Calculations on M'-YTaO4 (P2/c) (started as P2/c) with RPBE (remark: doubtful: it includes the strain energy of another functional's geometry) yield a formation energy from the elements of -3.1 eV/atom. In the lab, it shows a formation enthalpy of -2067 kJ/mol (M' monoclinic, powder, 298 K, oxide melt solution calorimetry with literature oxide enthalpies). With MACE-MPA-0 (machine-learned potential), we obtain for LiPbSn (P63/mmc) a formation energy from the elements of -0.1 eV/atom. Calculations on ZnGeN2 (R3m) with optB88-vdW yield a formation energy from the elements of -0.1 eV/atom. Calculations on Co2ZrV2 (I4/mmm) with PET-OMat-S (machine-learned potential) yield a formation energy from the elements of 0.0 eV/atom. Calculations on InGeSbTe4 (I-4m2) with PET-OMAD-S (machine-learned potential) yield a formation energy from the elements of -0.1 eV/atom. Calculations on beta-PbO2 (P42/mnm) with PBEsol (remark: doubtful: it includes the strain energy of another functional's geometry) yield a formation energy from the elements of -0.9 eV/atom. In the lab, it shows a formation enthalpy of -277.4 kJ/mol (tetragonal, 298 K). With RPBE, we obtain for L12 PdPt<sub>3</sub> a formation energy from the elements of 0.0 eV/atom. With PBE+D3(BJ)+SOC, we obtain for tetradymite-type Sb<sub>2</sub>SeTe<sub>2</sub> (remark: doubtful: it includes the strain energy of another functional's geometry) a formation energy from the elements of -0.2 eV/atom.